DFT results

1. metallic lithium, (0001) film, about 15 Å thick, with Mn for the outermost Li: AM05 computed energy band gap 0.00 eV
2. Cr4Fe5 (I4/mmm, No. 139), (110) face, 11.8 Å film: GGA-PBEsol computed energy band gap 0.00 eV
3. ordered Li3As0.5P0.5 (Amm2, No. 38): HSE06 computed energy band gap 1.17 eV
4. Hf2TaSe3Te3 (Cm, No. 8): HISS computed energy band gap 0.00 eV
5. HfZrS2Se2 (Pm, No. 6): HSE06+D3(BJ) computed energy band gap 1.34 eV
6. SrSbO2Cl (P21/m, No. 11), (010) face, 12.5 Å film: HISS computed energy band gap 4.73 eV
7. YAuCuSi2, (100) film, about 10 Å thick, with Pd for the outermost Au: HSE06 computed energy band gap 0.00 eV
8. Cs2KRhF6 (Fm-3m, No. 225), (110) face, 12.7 Å film: r²SCAN computed energy band gap 2.29 eV
9. Rb5KMo2Se8 (P-42m, No. 111): GGA-PBEsol computed energy band gap 0.00 eV
10. ZnCd5Be2S4Te4 (Cm, No. 8): r²SCAN computed energy band gap 1.07 eV
11. Ba4CrCuF12 (C2/m, No. 12): HSE06 computed energy band gap 4.06 eV
12. ScAl2Si2 (P-3m1), (0001) surface, 12.3 Å film: r²SCAN computed energy band gap 0.00 eV
13. In2Al2BP5 (Cm, No. 8): TASK computed energy band gap 1.22 eV
14. TiGeTe4 (Cmc21, No. 36), sheet, 2 layers: HSE06+D3(BJ) computed energy band gap 0.97 eV
15. K4InBr5 (I4/m, No. 87), (001) face, 6.5 Å film: HISS computed energy band gap 4.85 eV
16. Ag2TaPO6 (C2/m): HSE06 computed energy band gap 3.90 eV
17. AsP (P2/m, No. 10), sheet, 2 layers: HSE06+D3(BJ) computed energy band gap 1.55 eV; vs experiment: bulk AsP (alloy, Cmce): band gap = 0.23 eV (FTIR absorption)
18. Be2Zn3SSe4 (I-4m2): HLE16 computed energy band gap 3.14 eV
19. NbTa5W3 (Imm2, No. 44): TPSS computed energy band gap 0.00 eV
20. BaAlSiF (P4/nmm, No. 129), (101) face, 11.5 Å film: HSE06 computed energy band gap 0.25 eV
21. Cs2SnBr4I2 (I4/mmm, No. 139), (100) face, 4.0 Å film: AM05 computed energy band gap 1.54 eV; vs experiment: Cs2SnBr4I2 (alloy, Fm-3m): optical gap = 1.63 eV (film, UV-vis-NIR absorption edge)
22. TeP2O6F2 (P-3): DD-PBE0 computed energy band gap 6.53 eV
23. Zr4GeC2As (P-6m2, No. 187), (11-20) face, 8.4 Å film: GGA-PBEsol computed energy band gap 0.00 eV
24. Cr2Co2Ni3Pt (Fmmm, No. 69): PBEsol+DMFT computed energy band gap 0.00 eV
25. CsScS2 (P63/mmc, No. 194), (11-20) face, 7.7 Å film: r²SCAN computed energy band gap 2.51 eV
26. Rb2CaBr4 (C2/m, No. 12), (100) face, 12.2 Å film: HISS computed energy band gap 5.73 eV
27. Ba2PtAuAl4 (Amm2, No. 38), (010) face, 10.7 Å film: SG4 computed energy band gap 0.00 eV
28. Sc3Pd7 (C2/m), (100) surface, 21.1 Å film: HSE06 computed energy band gap 0.00 eV
29. CaZn2Sb2 (P-3m1, No. 164), (10-11) face, 13.6 Å film: LDA computed energy band gap 0.25 eV; vs experiment: bulk CaZn2Sb2 (P-3m1): band gap = 0.26 eV (polycrystal, thermal gap from the Seebeck maximum)
30. Ti3TaW4 (Cmm2, No. 35): HSE06 computed energy band gap 0.00 eV
31. HfSnPtSe6 (R3), sheet, 1 layer: HSE06+D3(BJ) computed energy band gap 1.58 eV
32. magnesium zirconate (R-3, No. 148), (11-20) face, 5.3 Å film: HSE06 computed energy band gap 5.58 eV